First-principles data

HgTlInSnI4 (space group No. 8); DFT (PBEsol); volume 36.1 Å³ per atom
zinc-blende AlAs (space group F-43m), +1% biaxial strain in the (111) plane, other dimensions held; WC; theoretical band gap 1.31 eV; vs experiment: unstrained AlAs (zinc blende, F-43m): band gap 2.2 eV (300 K)
Ti2CoAl3 (space group No. 166), under 8 GPa; r2SCAN meta-GGA; volume 13.9 Å³ per atom
Ba2Nb2O7 (space group No. 12); DFT (PBEsol); bulk modulus 54 GPa
CuGeSbTe (space group R3m), +2.4% shear strain between [0001] and [11-20]; TASK; density of states within about 0.2 eV of the Fermi level 0.132 states/eV per atom
YAlP2 (space group No. 156); DFT (PBEsol); volume 25.1 Å³ per atom
Cu2SnTe3 (space group No. 44), (010) in-plane biaxial strain of +3%; r2SCAN meta-GGA (remark: without LO-TO splitting); highest zone-center phonon 179 cm⁻¹
SrPdZnGa (space group No. 160); PET-OMat-S (machine-learned potential); elastic constant C44 11.34 GPa; Poisson's ratio (Hill average) 0.339; longitudinal speed of sound in a polycrystal 3.499 km/s; transverse speed of sound in a polycrystal 1.725 km/s; elastic Debye temperature 201.4 K
NbZn2Ga (space group No. 123); DFT (PBEsol); density of states within about 0.2 eV of the Fermi level 0.214 states/eV per atom; mean Fermi velocity 7.479 10⁵ m/s; shear modulus (Hill average) 88.79 GPa; Young's modulus (Hill average) 220.6 GPa; elastic constant C11 251.1 GPa; elastic constant C12 95.57 GPa
MoPd4 (space group No. 87); HSE06 hybrid DFT; theoretical band gap 0.00 eV
dimolybdenum nitride (space group No. 166), under 4 GPa; HISS; volume 11.5 Å³ per atom; vs experiment: Mo2N (I41/amd) at ambient pressure: volume 11.76 Å³/atom (diffraction)
Co3RuPd4Si4 (space group I-42m); BEEF-vdW; density of states within about 0.4 eV of the Fermi level 0.815 states/eV per atom; spin polarisation near the Fermi level -40.55 %; largest spin moment on one atom 0.855 μB
CaRu2P2 (space group I4/mmm); r2SCAN meta-GGA; density 6.256 g/cm³; mean distance to the nearest neighbour 2.488 Å; lattice constant a 4.046 Å; lattice constant c 9.866 Å; mean distance from the Ru site to its 4 nearest neighbours 2.321 Å; vs experiment: a = 4.046, c = 9.771 Å (X-ray diffraction)
La4CuIn (space group P4/mmm); HSE03 (remark: doubtful: it relaxed to a cell whose proportions differ from the given one's by over 8%); theoretical band gap 0.00 eV
Th4Si3GeSe4 (space group No. 12); MACE-MPA-0 (machine-learned potential); formation energy -1.23 eV per atom
Zr2VN (space group No. 71); r2SCAN meta-GGA; electron-phonon coupling constant λ 0.600; electrons' mean free path at 300 K 2.411 nm
Cd2MnI5Cl (space group No. 8), uniaxial [100] strain of +3%, laterally clamped; PBEsol+DMFT; largest lasting moment of a d shell in the paramagnet 4.873 μB; largest instantaneous moment of a d shell 4.886 μB
HfCoNiSi3 (space group No. 160); PET-OMat-S (machine-learned potential); volume 14.6 Å³ per atom
ZrPt2 (space group No. 139); DFT (PBEsol); elastic constant C13 153.4 GPa; elastic constant C33 340.8 GPa; elastic constant C44 70.24 GPa; Drude plasma energy (mean over directions) 4.436 eV; Drude plasma energy (in the basal plane) 4.750 eV; Drude plasma energy (along c) 3.729 eV
ScIn3 (space group I4/mmm); r²SCAN+SOC; volume 22.9 Å³ per atom; vs experiment: ScIn3 (Pm-3m): volume 22.18 Å³/atom (diffraction)
CsBrI2 (space group No. 166); DFT (PBEsol); lowest optical phonon at the zone centre (negative if imaginary) 43.79 cm⁻¹; mean electronic relative permittivity 4.707; long-wavelength refractive index (mean over directions) 2.170
TaNbRu4Rh2 (space group No. 123); HSE06 hybrid DFT; density of states within about 0.2 eV of the Fermi level 0.769 states/eV per atom
CdBe2STe2 (space group No. 21); r2SCAN meta-GGA (remark: without LO-TO splitting); highest zone-center phonon 483 cm⁻¹
Ba2AuCu (space group No. 160); r2SCAN meta-GGA (remark: without LO-TO splitting); highest zone-center phonon 134 cm⁻¹